First-principles data

With WC, we obtain for a sheet of ordered MoS0.5Se1.5 a calculated band gap of 1.6 eV.
With HSE06@PBE, we obtain for Ga3AlP4 in P-4m2 a calculated band gap of 2.2 eV.
Calculations on PbCaZrNbO6 in F-43m with SevenNet-0 (machine-learned potential) yield a V/N of 14 Å3/atom.
Calculations on orthorhombic CuNiSeTe in Pmm2 with r2SCAN meta-GGA (remark: doubtful: it includes the strain energy of another functional's geometry) yield a formation energy of -0.1 eV atom⁻¹.
With SevenNet-0 (machine-learned potential), we obtain for SrAg4AsBi in R3m a c11 of 72.20 GPa, a c12 of 47.71 GPa, a c13 of 29.07 GPa, a c33 of 48.65 GPa and a c44 of 2.89 GPa.
Calculations on tetragonal Na2CdPbO4 in I-4m2 (at 3 GPa) with rev-vdW-DF2 yield a calculated minimum direct band gap of 1.344 eV.
With HSEsol, we obtain for tetragonal Sr2SnTiO6 in I4/m a calculated band gap of 4.7 eV.
Calculations on monoclinic CoNi3Si2 in P2_1/m (+3.6% (001) biaxial strain) with DFT (PBEsol) yield a V/N of 11 Å3/atom.
Calculations on W3SiC4 in P-43m with PET-OMat-S (machine-learned potential) (remark: without LO-TO splitting) yield an ω_max(Γ) of 726 1/cm.
Calculations on monoclinic Na3IrNi2O6 in C2/m with PBE+U yield a V/N of 11 Å3/atom.
With MACE-MPA-0 (machine-learned potential), we obtain for CsAu3Se2 in P-3m1 (on the lattice of RbAu3Se2) a bulk modulus B_0 of 12 GPa.
With rev-vdW-DF2, we obtain for WMoO6 in P21/m (-3% uniaxial strain along [001]) a hole effective mass (harmonic mean over directions) of 1.767 m_e, a ΔE vs. the undeformed cell of 1.641 meV atom⁻¹ and a σ_uniaxial (tensile > 0) of -1.032 GPa.
Calculations on monoclinic TiNiP2S6 in C2 with DFT (PBEsol) (remark: doubtful) yield a hole effective mass (harmonic mean over directions) of 0.822 m_e.
Calculations on LiInAsCl in P-6m2 (on the lattice of LiInPCl) with DFT (PBE) yield a DOS within ~0.2 eV of E_F of 0.853 states/eV per atom and a mean magnitude of the group velocity on the Fermi surface of 2.443 10⁵ m/s.
With MACE-MPA-0 (machine-learned potential), we obtain for monoclinic Na6BiSbO8 in P2 a formation energy of -1.7 eV atom⁻¹.
Calculations on orthorhombic PbAs2S4 in Pnma with DFT (PBE) yield a unit-cell edge length a of 9.467 Å, a cell parameter along the b axis of 3.758 Å, a unit-cell parameter c of 18.53 Å, a calculated density of 4.889 g/cc and a mean NN distance of 2.426 Å. When it is measured, a = 7.89, b = 4.19, c = 19.62 Å (diffraction, on the paper's own axes). When PbAs2S4 (sartorite, P21/c) is measured, the density is 5.05 g/cm³ (calculated from X-ray cell).
With PBE+D2, we obtain for a sheet of In2Te3 (in-plane ε_xx = ε_yy = -2%) a calculated band gap of 0.0 eV.
With PBE+D3(BJ), we obtain for orthorhombic ordered WS1.5Te0.5 in Imm2 (+1% [100] uniaxial strain, lateral dimensions fixed) a conduction-band effective mass of 0.43 m_e.
Calculations on cubic ReTe2 in Pa-3 with PET-OMat-S (machine-learned potential) (remark: doubtful: it includes the strain energy of another functional's geometry) yield a formation energy of 0.3 eV atom⁻¹.
Calculations on CoAl3 in P4/mmm (+1.6% biaxial strain in the (001) plane) with MEAM (force field) yield a min. optical phonon freq. at Γ (imag. as negative) of 127.1 1/cm.
Calculations on TeSe in Imma with BLYP yield a DOS within ~0.4 eV of E_F of 0.531 states/eV per atom.
With DFT-LDA, we obtain for wurtzite AlAs (uniaxial strain ∥ [1-100]: -0.75%) a V/N of 22 Å3/atom. Experimentally, unstrained AlAs (F-43m) has a volume of 22.67 Å³/atom (diffraction).
With DFT (PBEsol), we obtain for Co2BeGa in Fm-3m a calculated density of 8.102 g/cc, a mean NN distance of 2.356 Å, a unit-cell edge length a of 5.442 Å and an avg. NN distance at the Be site (8 neighbors) of 2.356 Å.
With MACE-MPA-0 (machine-learned potential), we obtain for orthorhombic Mn2FePtNi4 in Pmm2 (+3% (010) biaxial strain) a ΔE vs. the undeformed cell of 15.35 meV atom⁻¹ and an average in-plane stress (tensile positive) of 6.015 GPa.